Calculated properties

Cd2ZnTe3 (I-4m2) / DFT (PBE) / unit-cell edge length a 4.557 Å / cell parameter along the c axis 19.41 Å / ρ_calc 5.543 g/cm3 / mean nearest-neighbour distance 2.772 Å
Li2NbS6Ta (R3) / DFT (PBE) / hole effective mass m_h* harmonically averaged over directions 0.704 m_e
Fe5Co3 (C2/m) / MEAM (force field) / average volume per atom 12 Å^3/atom
InO3Sc (R32) / DFT (PBEsol) / compression modulus 177 GPa
ordered Sr0.5Ca0.5O (R-3m) / HSE06@PBE / calculated E_g^dir 5.464 eV
rutile TiO2 (P42/mnm), -1% uniaxial strain along [001] / MACE-MPA-0 (machine-learned potential) (remark: without LO-TO splitting) / maximum zone-center phonon frequency (no LO-TO splitting) 761 1/cm; vs expt.: unstrained TiO2 (rutile, P42/mnm): highest zone-centre phonon = 826 cm⁻¹ (single crystal, B2g mode)
Cd2MgTe4Zn (Pm) / DFT (PBEsol) / formation enthalpy -0.5 eV per atom
GePdTi (P-62m), (0001) biaxial strain, ε = -0.5% / DFT (PBE) / electronic DOS in a window of about ±0.2 eV centered on the Fermi energy 0.516 states/eV per atom / strain energy 0.517 meV atom⁻¹ / direction-averaged in-plane stress σ_ip (positive for tension) -0.871 GPa
HfSe6Zr2, isolated sheet / BLYP / ionization potential 5.2 eV
alpha-cristobalite GeO2 (P41212) / DFT (PBEsol) / average volume per atom 15 Å^3/atom; vs expt.: GeO2 (P42/mnm): volume = 9.20 Å³/atom (diffraction)
NbTeF2 (P4/mmm), +3.6% biaxial strain in the (001) plane, other dimensions held / MACE-MPA-0 (machine-learned potential) / lowest zone-centre optic mode frequency (negative when imaginary) -146.6 1/cm
cubic trivanadium silicide / PW91 (remark: doubtful: the average over energy may be far from the value at the Fermi level itself, and can even change the other way) / electronic DOS in a window of about ±0.2 eV centered on the Fermi energy 1.522 states/eV per atom